{"compound": "Fe₂PtPd", "space_group": "Pmmm", "method": "MACE-MPA-0 (machine-learned potential)", "formation energy per atom [eV per atom]": -0.1}
{"compound": "ordered W₀.₅Mo₀.₅Si₂", "space_group": "Cmmm", "method": "MACE-MPA-0 (machine-learned potential)", "bulk modulus K [GPa]": 277}
{"compound": "ordered AlAs₀.₇₅P₀.₂₅", "space_group": "P4̄3m", "method": "PET-MAD-S 1.6 (machine-learned potential)", "formation energy per atom [eV per atom]": -0.6}
{"compound": "TlBiS₂", "space_group": "R3̄m", "system": "neutral sulfur vacancy, 28-atom cell, μi = μi(pure element)", "method": "revPBE", "remark": "doubtful: it includes the strain energy of another functional's geometry", "energy of formation [eV]": 1.4}
{"compound": "BVS4", "space_group": "I-4", "method": "r²SCAN", "theoretical band gap [eV]": 0.8}
{"compound": "B8 MgTe", "system": "(101̄0) slab, film thickness 14.7 Å", "method": "GGA-PBE", "nearest-neighbor distance averaged over all atoms [Å]": 2.946, "distance between the top and bottom atomic planes of the slab [Å]": 13.55, "shortest interatomic distance [Å]": 2.908}
{"compound": "AgCuAs₂S₂", "space_group": "Pmn2₁", "system": "(100) slab, film thickness 7.6 Å", "method": "GGA-PBEsol", "γ_surf [J m-2]": 0.4}
{"compound": "Cd5HgS6", "space_group": "Cm", "system": "(010) surface, 6.3 Å film", "method": "GGA-PBE", "ionisation energy [eV]": 5.8}
{"compound": "Re₂C", "space_group": "P6₃/mmc", "system": "(101̄0) slab, film thickness 5.0 Å", "method": "GGA-PBE", "work function Φ [eV]": 4.7}
{"compound": "ordered CdS₀.₂Te₀.₈", "space_group": "R3m", "method": "SCAN", "theoretical direct band gap [eV]": 0.512}
{"compound": "tetradymite-type Bi₂Se₂Te", "experimental value": "volume = 29.43 Å³/atom (diffraction)", "method": "PBE+D3(BJ)", "volume per atom [Å³ per atom]": 30}
{"compound": "Nb6AlIn", "space_group": "Pm-3", "method": "GGA-PBEsol", "remark": "doubtful: it includes the strain energy of another functional's geometry", "mixing enthalpy with respect to Pm3̄n Nb₃Al and Pm3̄n Nb₃In [meV/atom]": 0.099}
{"compound": "3R-CaSi₂", "space_group": "R3̄m", "experimental value": "a = 3.825, c = 15.882 Å (3-layer polytype, powder X-ray diffraction); CaSi2 (C12, R-3m): density = 2.5 g/cm³", "method": "GGA-PBEsol", "cell length a [Å]": 3.811, "lattice parameter c [Å]": 15.68, "density ρ [g/cm³]": 2.430, "nearest-neighbor distance averaged over all atoms [Å]": 2.624, "shortest interatomic distance [Å]": 2.406}
{"compound": "α-Sr₃P₂O₈", "space_group": "R3̄m", "system": "neutral strontium vacancy (10-fold site), 52-atom supercell", "method": "GGA-PBE", "total spin magnetic moment of the cell [μ_B]": 1.999, "maximum local spin moment [μ_B]": 0.176}
{"compound": "NbSiC₂", "space_group": "P6₃mc", "system": "(101̄0) slab, film thickness 11.0 Å", "method": "LDA", "γ_surf [J m-2]": 1.8}
{"compound": "LiTi₂O₄", "space_group": "I4₁/amd", "system": "neutral lithium vacancy, 28-atom cell, μi = μi(pure element)", "method": "SevenNet-l3i5 (machine-learned potential)", "energy of formation [eV]": 2.3}
{"compound": "InAl5P6", "space_group": "P3m1", "system": "C substituting for P (site 3 of 6), 16.7% C", "method": "GGA-PBEsol", "theoretical widest band gap in the vicinity of the Fermi level [eV]": 0.693, "theoretical E_LUMO − E_HOMO [eV]": 0.000}
{"compound": "AlB2-type MnB₂", "space_group": "P6/mmm", "system": "neutral interstitial hydrogen, supercell of 24 atoms, under manganese-rich conditions", "method": "PET-OMat-S (machine-learned potential)", "energy of formation [eV]": 2.3}
{"compound": "SnGeO4", "space_group": "I41/a", "system": "(001) surface, 10.9 Å film", "method": "GGA-PBE", "theoretical direct band gap [eV]": 1.147}
{"compound": "Ge₂SiN₄", "space_group": "I4̄2d", "method": "r²SCAN", "theoretical widest band gap in the vicinity of the Fermi level [eV]": 3.127, "theoretical E_LUMO − E_HOMO [eV]": 3.127}
{"compound": "MgCdHg₂Br₈", "system": "ultrathin sheet", "method": "GGA-PBE", "mixing enthalpy ΔH_mix with respect to CdHgBr₄ and MgHgBr₄ in the same 2D structure [meV/atom]": 1.018}
{"compound": "zinc-blende AlP", "space_group": "F-43m", "method": "r²SCAN", "maximum zone-centre vibrational frequency of the computational cell [1/cm]": 440.2}
{"compound": "Zr₃Ge₃N₈", "space_group": "R3", "system": "oxygen-on-nitrogen substitution (next to 3 Ge), 1/16 substitution", "method": "GGA-PBEsol", "theoretical widest band gap in the vicinity of the Fermi level [eV]": 0.602, "theoretical E_LUMO − E_HOMO [eV]": 0.000}
{"compound": "L10 FeNi", "space_group": "P4/mmm", "experimental value": "FeNi (alloy, Fm-3m): Debye temperature = 419 K (from elastic constants, from low-temperature single-crystal elastic constants)", "method": "GGA-PBEsol", "polycrystalline longitudinal elastic wave velocity vl [km s⁻¹]": 6.253, "polycrystalline shear wave velocity [km s⁻¹]": 3.421, "θD from the mean sound velocity [K]": 514.5}
{"compound": "Cs₂NaBr₃", "space_group": "P3̄m1", "system": "(112̄0) slab, film thickness 4.7 Å", "method": "GGA-PBEsol", "nearest-neighbor distance averaged over all atoms [Å]": 3.117, "distance between the top and bottom atomic planes of the slab [Å]": 2.594, "shortest interatomic distance [Å]": 2.821}
{"compound": "3R-CuInO₂", "system": "neutral copper self-interstitial, (0001) biaxial strain ε = -2%, 28-atom cell, relative to the pure elements", "method": "PBE+D4", "remark": "doubtful: it includes the strain energy of another functional's geometry", "energy of formation [eV]": 2.0}
{"compound": "IrCuAl2", "space_group": "P63mc", "system": "Au substituting for Ir, 1 in 8", "method": "GGA-PBEsol", "electronic DOS in a window of about ±0.4 eV centered on the Fermi energy [states/eV per atom]": 0.364}
{"compound": "wurtzite InAs", "space_group": "P6₃mc", "system": "(112̄0) slab, film thickness 8.7 Å", "experimental value": "InAs (F-43m): surface energy = 0.43 J/m² (single crystal, (110) face, indentation)", "method": "GGA-PBE", "γ_surf [J m-2]": 0.4}
{"compound": "CaN₂", "space_group": "I4/mmm", "system": "tantalum-on-calcium substitution, 1/8 substitution", "method": "GGA-PBE", "electronic DOS in a window of about ±0.4 eV centered on the Fermi energy [states/eV per atom]": 0.444}
{"compound": "Cd₄ZnSe₄Te", "space_group": "Cm", "system": "neutral cadmium vacancy (site 1 of 4), 30-atom supercell", "method": "LDA", "theoretical E_LUMO − E_HOMO [eV]": 0.000}
{"compound": "fluorite-type CoSi₂", "space_group": "Fm3̄m", "system": "(111) slab, film thickness 18.4 Å", "method": "GGA-PBEsol", "electronic DOS in a window of about ±0.2 eV centered on the Fermi energy [states/eV per atom]": 0.476}
{"compound": "AlNO4", "space_group": "I-4", "method": "PBE+D3", "formation energy per atom [eV per atom]": -1.0}